First-principles data

DFT (PBEsol) gives BiCu3Se4 (space group P-43m, no. 215) a density of electronic states g(E) within roughly 0.2 eV on either side of the Fermi level of 0.594 states/eV per atom.
WC gives CuY3O (space group P4/mbm, no. 127) a density of electronic states g(E) within roughly 0.2 eV on either side of the Fermi level of 0.772 states/eV per atom.
r2SCAN+SOC predicts that NiLaAs2 (space group P4/nmm, no. 129) ((001) biaxial strain, ε∥ = +2%, ε⊥ = 0) has a density of electronic states g(E) within roughly 0.2 eV on either side of the Fermi level of 0.711 states/eV per atom.
v2-sregTM predicts that Cu2Ag (space group Cmcm, no. 63) has a density of electronic states g(E) within roughly 0.2 eV on either side of the Fermi level of 0.307 states/eV per atom.
DFT (r2SCAN) gives Co2RuTa (space group I4/mmm, no. 139) ((001) plane strained biaxially by -1.6%) a density of electronic states g(E) within roughly 0.2 eV on either side of the Fermi level of 0.714 states/eV per atom, an average vF of 3.365 10⁵ m/s, a strain energy Es of 10.57 meV atom⁻¹ and a mean biaxial stress (tension positive) of -8.372 GPa.
TASK gives BAl3N2As2 (space group Cmm2) a density of electronic states g(E) within roughly 0.2 eV on either side of the Fermi level of 0.184 states/eV per atom.
hybrid DFT (HSE06) predicts that GdRhP (space group I41md) has a density of electronic states g(E) within roughly 0.2 eV on either side of the Fermi level of 0.366 states/eV per atom, a spin polarisation in the vicinity of the Fermi level of 7.69 % and a largest atomic spin magnetic moment of 7.053 Bohr magnetons.
HSE12s predicts that ThCr2Si2-type BaPd2As2 (space group I4/mmm) has a density of electronic states g(E) within roughly 0.2 eV on either side of the Fermi level of 0.359 states/eV per atom.
OFR2 gives MnCo2PtNi4 (space group P4/mmm) a density of electronic states g(E) within roughly 0.2 eV on either side of the Fermi level of 0.949 states/eV per atom, a spin polarisation in the vicinity of the Fermi level of -38.20 % and a largest atomic spin magnetic moment of 3.254 Bohr magnetons.
SCAN+rVV10 predicts that Mn2SeTe (space group Pmmn) (remark: not the ground state) has a density of electronic states g(E) within roughly 0.2 eV on either side of the Fermi level of 0.184 states/eV per atom, a spin polarisation in the vicinity of the Fermi level of 39.14 % and a largest atomic spin magnetic moment of 4.509 Bohr magnetons.
DFT (r2SCAN) predicts that FeBe5 (space group F-43m, no. 216) has a density of electronic states g(E) within roughly 0.2 eV on either side of the Fermi level of 0.459 states/eV per atom, a spin polarisation in the vicinity of the Fermi level of -71.96 % and a largest atomic spin magnetic moment of 1.871 Bohr magnetons.
DFT (r2SCAN) gives In2Zr6N (space group P4/mmm, no. 123) (-0.5% axial strain in the [110] direction) a density of electronic states g(E) within roughly 0.2 eV on either side of the Fermi level of 0.930 states/eV per atom, a strain energy Es of 0.214 meV atom⁻¹ and a tension-positive uniaxial stress of -0.590 GPa.
DFT (PBEsol) predicts that GaAl (space group R-3m, no. 166) has a density of electronic states g(E) within roughly 0.2 eV on either side of the Fermi level of 0.398 states/eV per atom and an average vF of 14.14 10⁵ m/s.
DFT (PBEsol) gives MnCo3 (space group P63/mmc) a density of electronic states g(E) within roughly 0.2 eV on either side of the Fermi level of 1.596 states/eV per atom and a largest atomic spin magnetic moment of 0.552 Bohr magnetons. Experimentally, Co0.75Mn0.25 (alloy, Fm-3m) has an ordered moment of 0.6 μB (for Co, average moment).
DFT (PBEsol) gives Ag5Si (space group Amm2, no. 38) (+2% axial strain in the [100] direction) a density of electronic states g(E) within roughly 0.2 eV on either side of the Fermi level of 0.315 states/eV per atom, a strain energy Es of 1.702 meV atom⁻¹ and a tension-positive uniaxial stress of 1.786 GPa.
DFT (PBEsol) gives Sn2Co4Fe3 (space group P-3m1, no. 164) a density of electronic states g(E) within roughly 0.2 eV on either side of the Fermi level of 0.830 states/eV per atom, a spin polarisation in the vicinity of the Fermi level of -52.05 % and a largest atomic spin magnetic moment of 2.892 Bohr magnetons.